{"formula": "NdNi2SnSb", "sg": "P4/nmm, No. 129", "xc": "r2SCAN", "mean atomic volume [Å³/atom]": 19.6}
{"formula": "Ti3Al2N2", "sg": "R-3m, No. 166", "xc": "r2SCAN+rVV10", "mean atomic volume [Å³/atom]": 12.6}
{"formula": "PoOBr2", "sg": "P21/m, No. 11", "xc": "r2SCAN+rVV10", "mean atomic volume [Å³/atom]": 27.4}
{"formula": "KTmS2", "sg": "R-3m, No. 166", "xc": "r2SCAN", "mean atomic volume [Å³/atom]": 25.0, "measured": "volume = 24.92 Å³/atom (293 K, diffraction)"}
{"formula": "tripotassium orthovanadate", "sg": "P213, No. 198", "xc": "r2SCAN", "mean atomic volume [Å³/atom]": 17.7, "measured": "K3VO4 (I-42m): volume = 17.82 Å³/atom (diffraction)"}
{"formula": "cesium strontium trifluoride", "sg": "R-3c, No. 167", "xc": "r2SCAN", "mean atomic volume [Å³/atom]": 21.4}
{"formula": "LiLaP", "sg": "P63/mmc, No. 194", "xc": "BEEF-vdW", "mean atomic volume [Å³/atom]": 21.0}
{"formula": "Ni3Sb2Se2", "sg": "R-3m", "xc": "r2SCAN", "mean atomic volume [Å³/atom]": 18.9}
{"formula": "lead bismuth niobate", "sg": "I4/mmm, No. 139", "xc": "r2SCAN+rVV10", "mean atomic volume [Å³/atom]": 13.3, "measured": "volume = 13.78 Å³/atom (diffraction)"}
{"formula": "Sr2Pd2Al", "sg": "Immm", "xc": "PBE", "mean atomic volume [Å³/atom]": 25.1, "measured": "Sr2Pd2Al (Fdd2): volume = 24.52 Å³/atom (293 K, diffraction)"}
{"formula": "ScRh6P4", "sg": "P-6, No. 174", "xc": "r2SCAN", "mean atomic volume [Å³/atom]": 14.0}
{"formula": "U2N2Te", "sg": "P-3m1", "xc": "r2SCAN", "mean atomic volume [Å³/atom]": 19.5, "measured": "U2N2Te (I4/mmm): volume = 19.80 Å³/atom (diffraction)"}
{"formula": "ThTeClF", "sg": "P21/m, No. 11", "xc": "r2SCAN+D4", "mean atomic volume [Å³/atom]": 24.6}
{"formula": "ThCr2Si2-type BaRh2As2", "sg": "I4/mmm, No. 139", "xc": "r2SCAN+rVV10", "mean atomic volume [Å³/atom]": 21.1}
{"formula": "BaNi2Si2", "sg": "I4/mmm", "xc": "r2SCAN", "mean atomic volume [Å³/atom]": 19.5, "measured": "BaNi2Si2 (Cmcm): volume = 19.70 Å³/atom (diffraction)"}
{"formula": "PrNiH2", "sg": "Cmcm, No. 63", "xc": "r2SCAN", "mean atomic volume [Å³/atom]": 12.9}